First-principles data

Formula  Space group  System  Theory  Remark  Result  measured
Nb<sub>3</sub>Co<sub>5</sub>Ga  No. 193  -  r²SCAN  -  magnetic moment 0.97 μB/atom  -
KLuO<sub>2</sub>  No. 194  -  r²SCAN  -  computed band gap 4.26 eV  -
LiCdI3  P3m1  -  r2SCAN+rVV10  -  volume 34.3 Å³/atom  -
V2O3  P21/m  -  r2SCAN+U  -  formation energy -2.34 eV/atom  V2O3 (R-3c): formation enthalpy -296 kcal/mol (298 K)
AlSb2Te2Br5  P-1  -  r2SCAN+D4  -  density 4.23 g/cm³; energy above competing phases 43 meV/atom  -
ZnBeO<sub>2</sub>  No. 33  -  GGA-PBE  -  computed least direct gap 2.85 eV  -
La5Pb3  P63/mcm  -  r²SCAN  -  volume 35.6 Å³/atom  -
Ta4PdSi  P4/mcc  no spin  r²SCAN  -  bulk modulus 224 GPa  -
Pb2HgF6  P31c  gap: HSE06, wavelength: 589, thickness: 500  PBEsol with independent particles and HSE06's gap, at long wavelengths  -  long-wave refractive index by independent particles 1.92; long-wave birefringence by independent particles 0.018  -
Co<sub>2</sub>FeGa  No. 221  -  GGA-PBE  -  density 8.60 g/cm³; energy above competing phases 37 meV/atom; cohesive energy 4.58 eV/atom; states at Fermi level 0.24 per eV per atom  -
cubic ZrMo<sub>2</sub>O<sub>8</sub>  No. 198  -  r2SCAN+U  -  volume 17.7 Å³/atom  ZrMo2O8 (C2/c): volume 13.00 Å³/atom (diffraction)
Cs<sub>2</sub>SnBiAs  No. 12  -  HSE06  -  computed band gap 1.16 eV  -
AgSe<sub>2</sub>O<sub>5</sub>  No. 82  -  PBE+D3  -  magnetic moment 0.00 μB/atom  -
Ti<sub>3</sub>NbCo<sub>2</sub>  No. 42  -  GGA-PBE  -  density 6.56 g/cm³; energy above competing phases 42 meV/atom; cohesive energy 5.72 eV/atom; states at Fermi level 1.63 per eV per atom  -
Sb(ClO<sub>2</sub>)Cl<sub>2</sub>  No. 15  -  r2SCAN+D4  -  magnetic moment 0.00 μB/atom  -
Ta<sub>2</sub>MnCo<sub>3</sub>Ir<sub>2</sub>  No. 69  -  r²SCAN  -  formation energy -0.31 eV/atom  -
rhombohedral BiAlO<sub>3</sub>  -  -  r2SCAN+U  -  magnetic moment 0.00 μB/atom  -
CsLaTe2  P63/mmc  -  GGA-PBE  -  computed least direct gap 2.12 eV  -
CaCu<sub>2</sub>Te<sub>2</sub>  No. 164  -  r²SCAN  -  volume 23.8 Å³/atom  -
LaI<sub>2</sub>  No. 216  -  r2SCAN+rVV10  the magnetic order is undecided  largest atomic moment 0.18 μB; magnetisation 0.04 T; size of the spin polarisation at Fermi level 39 %; lead of parallel spins over the best other order 7 meV per magnetic atom  -
Ca<sub>3</sub>LaSbTe<sub>3</sub>  No. 51  -  r²SCAN  -  formation energy -1.80 eV/atom  -
Tl<sub>2</sub>HgO<sub>2</sub>  No. 12  -  rev-vdW-DF2  -  density 9.32 g/cm³; energy above competing phases -21 meV/atom  -
LiClO4  P-43m  -  r²SCAN  -  formation energy -0.55 eV/atom  LiClO4 (Pnma): formation enthalpy -0.6581 eV/atom (298.15 K, evaluated thermochemical table)
monoclinic NiTa<sub>2</sub>Se<sub>5</sub>  -  -  r2SCAN+rVV10  -  formation energy -0.83 eV/atom  -
Ni(CN)Cl  No. 64  -  r²SCAN  -  magnetic moment 0.00 μB/atom  -
NaBaMn2O6  P63/mmc  -  r2SCAN+U  -  volume 12.1 Å³/atom  -
Tm<sub>3</sub>NiGe<sub>5</sub>  No. 155  -  GGA-PBE  -  volume 19.7 Å³/atom  -
α-V<sub>2</sub>O<sub>5</sub>  -  -  r2SCAN+U  -  computed least direct gap 2.57 eV  smallest direct gap 2.3 eV (powder, diffuse reflectance)
ZrTiB<sub>2</sub>  No. 31  -  r²SCAN  -  density 5.50 g/cm³; energy above competing phases 79 meV/atom; cohesive energy 6.46 eV/atom; states at Fermi level 0.54 per eV per atom  -
CaMg<sub>3</sub>CdTe<sub>5</sub>  No. 160  -  HSE06  -  computed band gap 2.43 eV  -
NaTlF<sub>2</sub>  No. 57  -  r²SCAN  -  density 6.26 g/cm³; energy above competing phases 70 meV/atom; cohesive energy 3.58 eV/atom  -
Rb<sub>2</sub>MgHfO<sub>4</sub>  No. 10  -  HSE06  -  computed band gap 4.76 eV  -